[PET-OMAD-S (machine-learned potential)] Au2Pb [Fd-3m], +0.8% biaxial strain in the (001) plane (remark: without LO-TO splitting): highest zone-center phonon frequency = 176 cm⁻¹
[DFT-PBE] cubic ordered Si0.5Sn0.5 [Pm-3m, no. 221] (remark: doubtful: it includes the strain energy of another functional's geometry): formation energy = 0.50 eV per atom
[DFT-PBEsol] tetragonal AgSbNb2O7 [I-4m2, no. 119], pressure: 2.5 GPa: lattice constant a = 3.842 Å, lattice constant c = 20.75 Å, density = 5.718 g/cm³, mean distance to the nearest neighbour = 2.010 Å, mean distance from the Sb site to its 12 nearest neighbours = 2.647 Å
[PBE+D3(BJ)] trigonal ordered PtS0.5Se1.5 [P3m1, no. 156], [11-20] axis strained by +2.4%, remaining dimensions unchanged: calculated band gap = 0.00 eV
[DFT (LDA)] tetragonal ordered Zr0.5Ti0.5O2 [I-4m2, no. 119], -3% isotropic strain within the (001) plane: energy relative to the unstrained cell = 19.88 meV/atom, mean in-plane stress, positive in tension = -8.256 GPa
[DFT-r2SCAN] monoclinic ordered In0.75Al0.25N [Pc, no. 7], +2% isotropic strain within the (001) plane: energy relative to the unstrained cell = 9.339 meV/atom, mean in-plane stress, positive in tension = 5.406 GPa
[DFT-PBEsol] trigonal ordered Al0.5Ga0.5P [P3m1, no. 156]: density = 3.245 g/cm³, mean distance to the nearest neighbour = 2.360 Å, lattice constant a = 3.848 Å, lattice constant c = 6.333 Å, mean distance from the Al site to its 4 nearest neighbours = 2.363 Å
[DFT (LDA)] hexagonal SiC [P-6m2, no. 187], +2.4% isotropic strain within the (0001) plane: volume = 13.8 Å³ per atom [measured: unstrained SiC (R3m): volume = 10.33 Å³/atom (diffraction)]